{"formula": "NiAgSn6", "sg": "No. 148", "xc": "DFT-r2SCAN", "lattice parameter along the a axis [Å]": 6.446, "c [Å]": 16.13, "mass per unit volume [g/cm³]": 7.544, "mean nearest-neighbour distance [Å]": 2.572}
{"formula": "Pb2Nb2O7", "sg": "No. 12", "xc": "DFT-r2SCAN", "E_form [eV/atom]": -2.35}
{"formula": "Cs4Ca4AsPSb2", "sg": "No. 39", "case": "at p = 1.5 GPa", "xc": "DFT-r2SCAN", "electron band mass [mₑ]": 0.50}
{"formula": "CoRhNiAg", "sg": "No. 35", "xc": "DFT-HSE06", "computed band-gap energy [eV]": 0.00}
{"formula": "Pt2Pd3", "sg": "No. 139", "xc": "DFT-r2SCAN", "K_0 [GPa]": 220}
{"formula": "BaYBi", "sg": "No. 139", "xc": "DFT-HSE06", "remark": "doubtful: it includes the strain energy of another functional's geometry", "E_form [eV/atom]": -0.85}
{"formula": "U2CoC2", "sg": "No. 139", "xc": "DFT-r2SCAN", "DOS within ~0.2 eV of E_F [states/eV per atom]": 1.238, "c11 [GPa]": 248.6, "c12 [GPa]": 197.0, "c13 [GPa]": 96.16, "c33 [GPa]": 317.3, "c44 [GPa]": -3.05}
{"formula": "La2InO2", "sg": "I4/mmm", "case": "+0.8% biaxial strain in the (001) plane", "xc": "DFT-HSE06", "computed band-gap energy [eV]": 0.00}
{"formula": "MoPtGa", "sg": "No. 65", "xc": "DFT-r2SCAN", "V/N [Å^3/atom]": 15.2}
{"formula": "CrFeIr2", "sg": "No. 47", "xc": "MACE-MPA-0 (machine-learned potential)", "lowest ω_opt(Γ) (< 0 if imaginary) [cm-1]": 98.54}
{"formula": "Nb2SbO7F", "sg": "Cmmm", "case": "-3% biaxial strain in the (001) plane", "xc": "DFT-HSE06", "electron band mass [mₑ]": 0.67}
{"formula": "LuGaB2O6", "sg": "No. 148", "case": "(0001) plane strained biaxially by +3%, remaining dimensions unchanged", "xc": "SevenNet-0 (machine-learned potential)", "ΔE vs. the undeformed cell [meV per atom]": 23.17, "mean in-plane stress (negative in compression) [GPa]": 11.56}
{"formula": "UAsSe", "sg": "No. 129", "xc": "DFT-r2SCAN", "total magnetic moment per atom [μB per atom]": 0.88, "experiment": "saturation moment per atom = 0.43 μB (4.2 K, spontaneous moment from easy-axis magnetisation)"}
{"formula": "Co4Ni3", "sg": "I4/mmm", "xc": "EAM (force field)", "c44 [GPa]": 110.7, "Voigt-Reuss-Hill Poisson ratio ν_VRH": 0.323, "speed of sound (longitudinal, polycrystalline) [km s⁻¹]": 5.578, "v_t (polycrystal) [km s⁻¹]": 2.852, "Debye temperature derived from elastic moduli [K]": 427.2}
{"formula": "Hf6SiGe5", "sg": "No. 5", "xc": "SevenNet-l3i5 (machine-learned potential)", "remark": "without LO-TO splitting", "highest phonon wavenumber at q = 0 (without LO–TO splitting) [cm-1]": 332}
{"formula": "RbKAuAs", "sg": "P21/m", "xc": "DFT-HSE06", "V/N [Å^3/atom]": 31.8}
{"formula": "Ta2Nb2Ni5", "sg": "No. 71", "case": "at the lattice parameters of Ta2Nb2Ir5", "xc": "DFT-r2SCAN", "Debye temperature derived from elastic moduli [K]": 249.9}
{"formula": "CsGeTaS5", "sg": "No. 2", "case": "biaxially strained by +2.4% in the (001) plane", "xc": "DFT-r2SCAN", "ΔE vs. the undeformed cell [meV per atom]": 3.455, "mean in-plane stress (negative in compression) [GPa]": 0.866}
{"formula": "MnFe3", "sg": "P2/m", "xc": "DFT-PBEsol", "shortest distance between iron and a neighbouring atom [Å]": 2.389}
{"formula": "S", "sg": "P-1", "case": "at 0.5 GPa", "xc": "HSE12s", "computed band-gap energy [eV]": 3.26, "experiment": "S (native sulfur, Fddd) at ambient pressure: band gap = 2.6 eV (approximate)"}
{"formula": "C2H12Ga2N2", "sg": "No. 14", "case": "at p = 1.5 GPa", "xc": "rVV10", "remark": "doubtful", "electron band mass [mₑ]": 1.59}
{"formula": "C8H6Te2", "sg": "P21/c", "xc": "rVV10", "Voigt–Reuss–Hill shear modulus [GPa]": 5.66, "Hill Young's modulus E_H [GPa]": 14.81, "Voigt-Reuss-Hill Poisson ratio ν_VRH": 0.308}
{"formula": "LaLiIn", "sg": "No. 194", "xc": "PET-MAD-S 1.6 (machine-learned potential)", "lowest ω_opt(Γ) (< 0 if imaginary) [cm-1]": 66.70}
{"formula": "Cu2InBSe4", "sg": "No. 42", "xc": "DFT-PBEsol", "remark": "doubtful: it relaxed to a cell whose proportions differ from the given one's by over 8%", "optical reflectance for 589 nm light [%]": 29.46, "refractive index n (λ = 589 nm)": 3.209, "k at 589 nm": 0.694, "refractive index n (λ = 193 nm)": 2.084, "k at 193 nm": 2.005}